DFT results

- SnCo₃Ge₂ in P6/mmm, #191: r²SCAN shear modulus G 101 GPa, Young's modulus of elasticity 252 GPa
- Cs3MoO4 in Pnma: r²SCAN+U atomic volume 25 Å³ per atom
- 2H-molybdenum(IV) selenide: r²SCAN+rVV10 lattice contribution to the thermal conductivity along a at 300 K (Boltzmann transport, r2SCAN functional) 49.07 W m-1 K-1, lattice thermal conductivity along the b axis at 300 K (BTE, r2SCAN) 49.07 W m-1 K-1, c-axis κ_lat at 300 K from first-principles Boltzmann transport (r²SCAN) 1.64 W m-1 K-1, mean free path above which phonons carry half of the heat at 300 K (Boltzmann transport, r²SCAN) 124.4 nm, average lattice thermal conductivity κ_L at 300 K without isotope scattering (Boltzmann transport equation, r2SCAN) 36.04 W m-1 K-1, 4ph scattering rate Γ_4ph normalised by the total rate for heat-carrying modes at 300 K (BTE with r2SCAN force constants) 2.0 % [measured: thermal conductivity = 35 W/(m K) (in the basal plane, 295 K, time-domain thermoreflectance), thermal conductivity = 2.5 W/(m K) (along c, 295 K, time-domain thermoreflectance)]
- CdRb₂SiTe₂Se₂ in Fmm2, #42: r²SCANh net magnetization 0.0 Bohr magnetons per atom
- Sn9W4Se4S19 in P3, start: HSE06: G0W0 from HSE06 minimum direct energy gap E_g from HSE06-based G₀W₀ 1.48 eV, minimum direct gap minus fundamental gap (G0W0 on HSE06) 0.44 eV
- ZrPbS₃ in Pnma, #62: r²SCAN+rVV10 shear modulus G 36 GPa, Young's modulus of elasticity 95 GPa
- Cd₂PI in I4̄2d, #122: r²SCAN mass per unit volume 4.93 g/cm3, energy relative to competing phases -14 meV atom⁻¹, cohesive energy 2.09 eV atom⁻¹
- Ta₂TiO₆ in P4₂/mnm, #136: r²SCAN+U, Reuss's bound at 300 K Reuss bound on the bulk modulus at T = 300 K calculated with r²SCAN+U 196.4 GPa
- SnIn₂ZnP₄ in P4̄2m, #111: r²SCAN calculated E_gap 0.8 eV
- SnGa₂ZnCs₄Te₈ in Cc, #9: HSE calculated E_gap 1.4 eV
- half-Heusler SnNiTh, temperature: 300: r²SCAN phonon thermal conductivity κ_ph in the direction where it is highest, from the Boltzmann equation with r2SCAN at 300 K 6.58 W m-1 K-1, average lattice thermal conductivity κ_L at 300 K without isotope scattering (Boltzmann transport equation, r2SCAN) 6.68 W m-1 K-1, 4ph scattering rate Γ_4ph normalised by the total rate for heat-carrying modes at 300 K (BTE with r2SCAN force constants) 7.0 %, mean free path above which phonons carry half of the heat at 300 K (Boltzmann transport, r²SCAN) 28.9 nm, lattice contribution to the thermal conductivity along a at 300 K (Boltzmann transport, r2SCAN functional) 6.58 W m-1 K-1, lattice thermal conductivity along the b axis at 300 K (BTE, r2SCAN) 6.58 W m-1 K-1
- Sc₃La₂O₇ in C2/m, #12: r²SCAN atomic volume 13 Å³ per atom
- (102)-oriented Ge₂As₂S₇ surface in Pna2₁, #33: r²SCAN (remark: perhaps lowered by a distortion) specific surface energy 0.2 J/m2
- Au₂PdSi₂Se₆ in Pbam, #55, temperature: 900, bands: hse06, carriers: holes, doping: 19: AMSET without the carriers' screening of phonons (r²SCAN's bands fitted to HSE06's, with spin-orbit coupling) μ_p at 900 K from AMSET 7 cm² V⁻¹ s⁻¹, second-best-axis μ_p at 900 K computed with AMSET 5 cm² V⁻¹ s⁻¹, polar optical phonon (POP) fraction of intrinsic hole scattering at 900 K 76 %, polar optical phonon scattering rate of holes in the pure crystal at 900 K 127.9 per ps, AMSET carrier mobility at a p-type doping level of 10¹⁹ cm⁻³ and T = 900 K 5 cm² V⁻¹ s⁻¹, AMSET electrical conductivity at 900 K for a hole concentration of 10¹⁹ cm⁻³ 9 S/cm
- ZnCdSe₂ in P4̄m2, #115: r²SCAN shear modulus G 21 GPa, Young's modulus of elasticity 56 GPa
- Ba2BiAlTe3Se2 in Cmc21: r²SCAN incompressibility 33 GPa